Calculated properties

| Crystal | Space group | Theory | Static dielectric constant | measured |
|---|---|---|---|---|
| rhombohedral ZnGaPS | R3m | r²SCANh | 9.7 | - |
| tetragonal Zn2SnS4 (zinc tin sulfide) | I-42m | r²SCANh | 8.3 | - |
| monoclinic Ag2CdGeSe4 | Pc | r²SCAN+rVV10 | 10.7 | - |
| orthorhombic CsZnGaF6 (cesium zinc gallium fluoride) | Imma | r²SCAN0 | 9.8 | - |
| monoclinic HfSnSi4O12 | C2/c | DFT-r2SCAN | 7.0 | - |
| hexagonal Ca3InN3 (calcium indium nitride) | P63/m | DFT-r2SCAN | 16.2 | - |
| rhombohedral Ba2CdTeO6 | R-3 | r²SCANh | 16.7 | - |
| chalcopyrite LiInTe2 | - | r²SCAN+rVV10 | 9.0 | static permittivity = 7.9 (tetragonal) |
| triclinic BaHf15O31 (barium hafnium oxide) | P1 | PBE0 | 19.1 | - |
| defect chalcopyrite CdGa2Te4 | - | HSEsol | 10.9 | - |
| alpha-Na2UO4 | - | DFT-r2SCAN | 10.3 | - |
| tetragonal Zn4O3S | I-42m | DFT-r2SCAN | 9.8 | - |
| K2MoO4 | C2/m | DFT-HSE06 | 8.8 | static permittivity = 6.37 (at room temperature, by microwave dielectric resonance, on a polycrystal) |
| rhombohedral ScAlO3 (scandium aluminum oxide) | R3c | DFT-r2SCAN | 14.8 | - |
| Sn3WO6 | P1 | DFT-r2SCAN | 30.4 | - |
| brannerite-type CuV2O6 | C2/m | r²SCAN+U, with HSE06's ε∞ | 14.7 | - |
| trigonal Li2ZnS2 (lithium zinc sulfide) | P3m1 | r²SCAN+rVV10 | 11.7 | - |
| Sc2Ti2O7 | P-1 | r²SCANh | 34.4 | - |
| Gd2Mo3O12 | C2/c | r²SCAN+U, with HSE06's ε∞ | 12.0 | Gd2Mo3O12 (Pba2): static permittivity = 9.5 (298 K, clamped (constant strain), at 1 kHz) |
| monoclinic KV3O7 (potassium vanadium oxide) | C2/m | r²SCAN, with HSE06's ε∞ | 11.3 | - |
| hexagonal BaGa2O4 (barium gallium oxide) | P63 | DFT-HSE06 | 11.2 | - |
| LiNb2O5 | P1 | r²SCANh | 27.2 | - |
| post-titanite CaGe2O5 | - | r²SCANh | 9.8 | CaGe2O5 (phase not stated): static permittivity = 10.9 (ceramic, at 10 GHz) |
| tetragonal Pb2ZrTiO6 (lead zirconium titanium oxide) | P4mm | PBE0 | 94.4 | PbZr0.5Ti0.5O3 (tetragonal perovskite, mainly c-axis oriented, slight rhombohedral content, P4mm): static permittivity = 250 (film, along c, 300 K, LCR meter) |
| Mg2HgTe3 | Cc | HSEsol | 9.8 | - |
| hexagonal YGaO3 | P63cm | r²SCANh | 12.0 | - |
| Fe3CrV4O16 | C2 | r²SCAN+U, with HSE06's ε∞ | 14.5 | - |
| orthorhombic SrY2O4 (strontium yttrium oxide) | Pnma | DFT-r2SCAN | 18.7 | static permittivity = 15.4 (polycrystal, microwave measurement at 11 GHz) |
| orthorhombic TlFeMo2O8 (thallium iron molybdenum oxide) | Pnma | r²SCAN+U, with HSE06's ε∞ | 12.9 | - |
| Mg4ZnSe5 | Cmc21 | HSEsol | 7.2 | - |
| trigonal CaAs2O6 | P-31m | DFT-r2SCAN | 9.8 | - |
| rhombohedral ZnInAsTe | R3m | r²SCANh | 12.3 | - |